DFT results

Hg3Se4Te2Zn3 (Cm), at a pressure of 1 GPa; r²SCAN; cell parameter a: 15.74 Å; lattice constant b: 4.262 Å; lattice constant c: 10.20 Å; calculated density: 6.902 g/cm3; mean nearest-neighbor separation: 2.535 Å; shortest Zn nearest-neighbour distance: 2.436 Å
BaCu2Mg (R3m); r²SCAN; cell parameter a: 4.339 Å; lattice constant c: 18.61 Å; calculated density: 4.741 g/cm3; mean nearest-neighbor separation: 2.771 Å
Al2NiPt (I-4m2); r²SCAN; cell parameter a: 3.615 Å; lattice constant c: 8.084 Å; calculated density: 9.676 g/cm3; mean nearest-neighbor separation: 2.556 Å
Al3CuGaInO8 (R3m); HSE; cell parameter a: 5.811 Å; lattice constant c: 14.54 Å; calculated density: 5.355 g/cm3; mean nearest-neighbor separation: 1.932 Å; shortest O nearest-neighbour distance: 1.891 Å; maximum first-shell O–neighbour separation r_max: 2.043 Å
HfNb2TiC4 (P2/m); r²SCAN; cell parameter a: 5.487 Å; lattice constant b: 3.171 Å; lattice constant c: 5.502 Å; calculated density: 8.464 g/cm3; mean nearest-neighbor separation: 2.232 Å; angle β between the conventional lattice vectors a and c: 109.4 deg
Cs2Ag2HfSe4 (C222); HSE; cell parameter a: 6.389 Å; lattice constant b: 14.58 Å; lattice constant c: 6.363 Å; calculated density: 5.469 g/cm3; mean nearest-neighbor separation: 2.837 Å; mean nearest-neighbour (NN) distance of selenium for a coordination number of 3: 2.650 Å
Fr2ZnF5 (P4/mmm), -1% uniaxial strain along [110]; r²SCAN; cell parameter a: 6.567 Å; lattice constant c: 4.191 Å; calculated density: 5.571 g/cm3; mean nearest-neighbor separation: 2.231 Å; shortest Fr nearest-neighbour distance: 3.146 Å; maximum first-shell Fr–neighbour separation r_max: 3.284 Å
InLiP (P-3m1); r²SCAN; cell parameter a: 4.070 Å; lattice constant c: 8.755 Å; calculated density: 4.039 g/cm3; mean nearest-neighbor separation: 2.575 Å
Al3AsGaN3 (Cm), at a pressure of 4 GPa; r²SCAN; cell parameter a: 12.20 Å; lattice constant b: 3.304 Å; lattice constant c: 5.752 Å; calculated density: 4.289 g/cm3; mean nearest-neighbor separation: 1.959 Å; shortest N nearest-neighbour distance: 1.881 Å
HP1-S2Si, at a pressure of 4 GPa; HSE06+D3; cell parameter a: 5.908 Å; lattice constant b: 7.382 Å; lattice constant c: 5.722 Å; calculated density: 2.545 g/cm3; mean nearest-neighbor separation: 2.109 Å; shortest Si nearest-neighbour distance: 2.106 Å; vs lab value: S2Si (orthorhombic, Ibam) at ambient pressure: density = 2.04 g/cm³
LaCu2Si2 (Fmmm); GGA-PBEsol; cell parameter a: 5.809 Å; lattice constant b: 5.828 Å; lattice constant c: 9.806 Å; calculated density: 6.445 g/cm3; mean nearest-neighbor separation: 2.551 Å; mean nearest-neighbour (NN) distance of lanthanum for a coordination number of 16: 3.176 Å
γ-InSe (R3m), under biaxial strain of +1.2% in the (0001) plane; r2SCAN+D3(BJ); cell parameter a: 4.072 Å; lattice constant c: 25.08 Å; calculated density: 5.363 g/cm3; mean nearest-neighbor separation: 2.656 Å; shortest In nearest-neighbour distance: 2.656 Å; maximum first-shell In–neighbour separation r_max: 2.789 Å; vs lab value: unstrained InSe (rhombohedral, R3m): density = 5.59 g/cm³; unstrained InSe (γ, R3m): a = 4.002, c = 24.961 Å (single crystal)
Cd3Hg3Se5Te (P3m1); r²SCAN; cell parameter a: 4.404 Å; lattice constant c: 21.56 Å; calculated density: 6.703 g/cm3; mean nearest-neighbor separation: 2.678 Å; shortest Se nearest-neighbour distance: 2.649 Å; maximum first-shell Se–neighbour separation r_max: 2.688 Å
CuNiSb2Sr2 (P-6m2), under biaxial strain of +2.4% in the (0001) plane; r²SCAN; cell parameter a: 4.511 Å; lattice constant c: 9.033 Å; calculated density: 5.642 g/cm3; mean nearest-neighbor separation: 2.875 Å; shortest Cu nearest-neighbour distance: 2.605 Å; maximum first-shell Cu–neighbour separation r_max: 2.605 Å
Al2O3 (Cmc21), +2% biaxial strain in the (001) plane; r²SCAN; cell parameter a: 9.870 Å; lattice constant b: 5.620 Å; lattice constant c: 4.868 Å; calculated density: 2.508 g/cm3; mean nearest-neighbor separation: 1.734 Å; shortest O nearest-neighbour distance: 1.694 Å; vs lab value: unstrained Al2O3 (corundum, R-3c): density = 3.9 g/cm³ (sapphire)
Al3NiRh2 (P4/mmm); r²SCAN; cell parameter a: 2.961 Å; lattice constant c: 8.728 Å; calculated density: 7.499 g/cm3; mean nearest-neighbor separation: 2.537 Å; mean nearest-neighbour (NN) distance of nickel for a coordination number of 8: 2.500 Å
Mg3O4Zn (Cmmm), under biaxial strain of +1% in the (001) plane; r²SCAN; cell parameter a: 6.018 Å; lattice constant b: 8.515 Å; lattice constant c: 2.969 Å; calculated density: 4.416 g/cm3; mean nearest-neighbor separation: 2.105 Å; shortest O nearest-neighbour distance: 2.091 Å
Si7Sn (Cm); r²SCAN; cell parameter a: 13.08 Å; lattice constant b: 3.938 Å; lattice constant c: 6.840 Å; calculated density: 3.018 g/cm3; mean nearest-neighbor separation: 2.373 Å; angle β between the conventional lattice vectors a and c: 99.90 deg
FIO2 (Cc); rVV10; cell parameter a: 8.478 Å; lattice constant b: 5.495 Å; lattice constant c: 5.810 Å; calculated density: 4.644 g/cm3; mean nearest-neighbor separation: 1.886 Å; angle β between the conventional lattice vectors a and c: 109.9 deg
Br2Cl2GeNa2 (Cmmm); r²SCAN; cell parameter a: 7.914 Å; lattice constant b: 11.89 Å; lattice constant c: 3.983 Å; calculated density: 3.095 g/cm3; mean nearest-neighbor separation: 2.766 Å; shortest Br nearest-neighbour distance: 2.817 Å
AsLiSn (R-3m), under biaxial strain of -1% in the (10-10) plane; r²SCAN; cell parameter a: 4.223 Å; lattice constant c: 25.81 Å; calculated density: 5.055 g/cm3; mean nearest-neighbor separation: 2.671 Å; shortest Li nearest-neighbour distance: 2.611 Å; maximum first-shell Li–neighbour separation r_max: 2.953 Å
rutile O2Sn (P4_2/mnm), at a pressure of 10 GPa; GGA-PBEsol; cell parameter a: 4.681 Å; lattice constant c: 3.190 Å; calculated density: 7.161 g/cm3; mean nearest-neighbor separation: 2.023 Å; shortest Sn nearest-neighbour distance: 2.023 Å; maximum first-shell Sn–neighbour separation r_max: 2.049 Å; vs lab value: O2Sn (P42/mnm) at ambient pressure: a = 4.74, c = 3.187 Å (powder, room-temperature XRD); O2Sn (cassiterite, P42/mnm) at ambient pressure: density = 7 g/cm³ (synthetic)
O4SiSn (Cmmm), at a pressure of 10 GPa; r²SCAN; cell parameter a: 6.183 Å; lattice constant b: 6.334 Å; lattice constant c: 2.922 Å; calculated density: 6.118 g/cm3; mean nearest-neighbor separation: 1.812 Å; shortest O nearest-neighbour distance: 1.728 Å
Ti6Ga2C (P4/mmm), -2% uniaxial strain along [001]; r²SCAN; cell parameter a: 4.151 Å; lattice constant c: 7.819 Å; calculated density: 5.407 g/cm3; mean nearest-neighbor separation: 2.401 Å; shortest C nearest-neighbour distance: 2.075 Å; maximum first-shell C–neighbour separation r_max: 2.092 Å